At the PBEsol level, ordered Cd0.25Zn0.75O (Cm, No. 8) shows a mean distance from the O site to its 4 nearest neighbours of 2.033 Å.

According to PBEsol, ordered AlP0.5Sb0.5 (R3m, No. 160) has an elastic constant C33 of 132.2 GPa, an elastic constant C44 of 29.73 GPa, a Poisson's ratio (Hill average) of 0.276, a Vickers hardness (empirical estimate) of 5.239 GPa, a longitudinal speed of sound in a polycrystal of 5.670 km/s and a transverse speed of sound in a polycrystal of 3.157 km/s.

At the PBEsol level, ZrWC2 (P-6m2) shows an energy of formation of -0.47 eV per atom.

According to PBEsol, BaGe (Cmcm, No. 63) (remark: without LO-TO splitting) has a top optical phonon of 190 cm⁻¹.

According to PBEsol, In (I4/mmm) (at 4 GPa) (remark: doubtful) has a mean linear thermal expansion coefficient at 300 K of 19.52 10⁻⁶/K and a mean Grüneisen parameter at 300 K of 2.147. Experiment gives In (face-centered tetragonal, I4/mmm) at ambient pressure a linear thermal expansion coefficient of 32.1 10⁻⁶/K (293 K). Experiment gives In (tetragonal, I4/mmm) at ambient pressure a Grüneisen parameter of 2.35 (293 K).

At the PBEsol level, AlB2-type HfB2 (P6/mmm, No. 191) (strained +4.5% in shear between [1-100] and [11-20]) shows a density of states within about 0.2 eV of the Fermi level of 0.096 states/eV per atom, a Drude plasma energy (mean over directions) of 4.608 eV, a resistivity times mean free path, ρλ (mean over directions) of 22.46 10⁻¹⁶ Ω m², an energy relative to the unstrained cell of 16.92 meV/atom and a shear stress of 12.45 GPa.

According to PBE, AgZn2 (I4/mcm) has an energy of formation of 0.19 eV per atom.

According to PBEsol, alpha-Zr (P63/mmc, No. 194) (under 1.5 GPa) has a bulk modulus of 103 GPa. Experimentally, Zr (hcp (alpha), P63/mmc) at ambient pressure has a bulk modulus of 92 GPa (300 K, XRD P-V-T data).

At the PBE level, ordered KBr0.25Cl0.75 (Pm-3m, No. 221) shows a volume of 33.9 Å³ per atom.

At the HSE06@PBE level, ZnSiN2 (P3m1, No. 156) ((0001)-plane biaxial strain: -1%) shows a computed band gap of 2.32 eV.

According to PBE, rutile SnO2 (P42/mnm, No. 136) has a computed band gap of 0.77 eV. Experiment gives SnO2 (P42/mnm) a band gap of 3.6 eV (tetragonal).

According to PBEsol, zinc blende AlP (F-43m, No. 216) (under 1.5 GPa) has a volume of 20.1 Å³ per atom.

At the PBE level, BeZnS2 (P-4m2, No. 115) (remark: doubtful) shows a mean electron mass of 0.43 electron masses.

At the PBE0@PBE level, CsK2P (Fm-3m) shows a computed band gap of 2.52 eV.

At the PET-OMAD-S (machine-learned potential) level, zinc blende Si0.5Ge0.5 shows a shear modulus (Hill average) of 46.46 GPa, a Young's modulus (Hill average) of 115.9 GPa, a highest zone-centre vibration of the computed cell of 402.7 cm⁻¹, an energy of mixing from Ge and Si in the Fd-3m structure of 11.05 meV/atom, a Poisson's ratio (Hill average) of 0.248 and a longitudinal speed of sound in a polycrystal of 5.928 km/s.

At the PET-OMAD-S (machine-learned potential) level, ordered ZnTe0.25Se0.75 (P-43m, No. 215) shows a volume of 23.7 Å³ per atom.

According to revPBE, AlB2N3 (I-4m2, No. 119) ((001)-plane biaxial strain: +0.8%) has a volume of 7.6 Å³ per atom.

According to PBE+D3(BJ), ZnTe (F-43m, No. 216) has a computed band gap of 1.37 eV. Experiment gives it a band gap of 2.39 eV (2 K).

At the PBEsol level, zinc blende CuBr (under 1 GPa) shows a Poisson's ratio (Hill average) of 0.405, a longitudinal speed of sound in a polycrystal of 3.709 km/s, a transverse speed of sound in a polycrystal of 1.480 km/s and an elastic Debye temperature of 179.6 K. In the lab, CuBr (F-43m) at ambient pressure shows a longitudinal speed of sound of 3.33 km/s (single crystal, low temperature, resonant Brillouin scattering) and a Debye temperature of 161 K (single crystal, calorimetric, adiabatic calorimetry from 5 K).

According to PBEsol, defect chalcopyrite CdGa2S4 (remark: without LO-TO splitting) has a top optical phonon of 359 cm⁻¹. When it is measured, the highest zone-centre phonon is 363 cm⁻¹ (single crystal, room-temperature Raman).

According to PBE, rock salt CaSe (Fm-3m, No. 225) ((001)-plane biaxial strain: -2%) (remark: doubtful) has a mean electron mass of 0.37 electron masses.

According to PBEsol, Rb2SiF6 (Fm-3m, No. 225) has a lowest optical phonon at the zone centre (negative if imaginary) of 68.47 cm⁻¹.

At the PBEsol level, LiF (Fm-3m) (at 6 GPa) shows a mean lattice thermal conductivity at 300 K of 24.61 W/(m K) and a mean lattice thermal conductivity at 300 K with a single isotope of each element of 24.89 W/(m K). As measured, LiF (Fm-3m) at ambient pressure has a thermal conductivity of 14.2 W/(m K) (295 K, experimental value quoted from Sirdeshmukh's Alkali Halides handbook).

According to PBEsol, alpha-alane (AlH3) (under 20 GPa) has a change in volume of -24.22 %.